## trigonal PbCdS$_2$ (lead cadmium sulfide) [No. 156]
GLLB-SC results
electron effective mass m*: 0.47 m_e

## InScAsI [P-6m2]
r2SCAN meta-GGA results
calculated E$_g$: 0.00 eV

## monoclinic ZnHfO$_3$ (zinc hafnium oxide) [No. 8]
DFT-LDA results
electron effective mass m*: 0.37 m_e

## GaAl4P5 [Cm], -1% biaxial strain in the (001) plane
GFN1-xTB (tight binding) results
volume: 21.4 Å³/atom

## In4P2AsSb [P-42m]
DFT (PBE) results
volume: 29.6 Å³/atom

## orthorhombic Ca$_2$GeO$_4$ [No. 55]
SCAN results
remark: doubtful: it includes the strain energy of another functional's geometry
E$_f$: -2.74 eV atom⁻¹

## wurtzite ZnO
LDA (VWN) results
calculated E$_g$: 0.72 eV
measured: band gap 3.4 eV (298 K)

## BaHfC2 [R3m]
DFT (PBEsol) results
E$_f$: 0.81 eV atom⁻¹

## trigonal ordered ZnSe$_{0.5}$Te$_{0.5}$ [No. 156]
GW (G0W0 from PBE) results
calculated E$_g$: 1.19 eV
measured: ZnSe0.5Te0.5 (alloy, F-43m): band gap 2.3 eV

## ZnSnO2 [P4mm]
r²SCAN+rVV10 results
electron effective mass m*: 0.52 m_e

## cubic KNbO$_3$
r²SCAN+rVV10 results
incompressibility: 200 GPa
measured: KNbO3 (Amm2): bulk modulus 142 GPa (high-pressure X-ray diffraction)

## rhombohedral intermetallic NiAl [No. 166], under uniaxial strain of -0.8% in the [1$\bar{1}$00] direction
MACE-MPA-0 (machine-learned potential) results
volume: 12.4 Å³/atom
measured: unstrained NiAl (Pm-3m): volume 11.96 Å³/atom (diffraction)

## tetragonal Cd$_2$HfZrO$_6$ (cadmium hafnium zirconium oxide) [No. 123]
SevenNet-0 (machine-learned potential) results
volume: 14.0 Å³/atom

## rhombohedral LuSnPBr [No. 160]
rVV10 results
E$_f$: -0.93 eV atom⁻¹

## ω-Ta [P6/mmm]
DFT (PBEsol) results
density of states within about 0.2 eV of the Fermi energy: 1.036 states/eV per atom
average Fermi velocity: 4.617 10⁵ m/s

## orthorhombic CdHg$_2$Zn$_2$S$_5$ (cadmium mercury zinc sulfide) [No. 44]
DFT (PBEsol) results
volume: 22.9 Å³/atom

## rhombohedral Na$_2$TaNbO$_6$ (sodium tantalum niobium oxide) [No. 146]
PBE0@PBE results
calculated minimum direct energy gap: 5.246 eV

## tetragonal MoP (molybdenum phosphide) [No. 109]
DFT (PBEsol) results
Θ$_D$ (elastic): 552.7 K
measured: MoP (hexagonal WC-type, P-6m2): Debye temperature 573 K (single crystal, calorimetric, specific heat)

## tetragonal NaAgHgTe$_2$ (sodium silver mercury telluride) [No. 115]
DFT (PBEsol) results
calculated E$_g$: 0.00 eV

## monoclinic ordered InAs$_{0.8}$Sb$_{0.2}$ [No. 8]
DFT (PBE) results
calculated E$_g$: 0.00 eV

## Rb3Bi [Fm-3m], at 2 GPa
DFT (PBEsol) results
length of lattice vector a: 8.520 angstrom
crystal density: 4.998 g/cm³
average nearest-neighbor distance: 3.689 angstrom
average of the 8 shortest interatomic distances from the Rb site: 3.689 angstrom
measured: Rb3Bi (BiF3 type, Fm-3m) at ambient pressure: a = 8.98 Å (high-temperature phase, above 503 K); Rb3Bi (cubic, Fm-3m) at ambient pressure: density 4.27 g/cm³ (X-ray density)

## monoclinic TiTaCo$_2$Si$_2$ (titanium tantalum cobalt silicide) [No. 11]
DFT (PBE) results
density of states within about 0.4 eV of the Fermi energy: 0.657 states/eV per atom

## FeB-type YNi
MACE-MPA-0 (machine-learned potential) results
E$_f$: -0.43 eV atom⁻¹

## trigonal In$_2$GaSbN$_4$ [No. 156]
MACE-MPA-0 (machine-learned potential) results
remark: without LO-TO splitting
top zone-centre optical mode: 601 cm⁻¹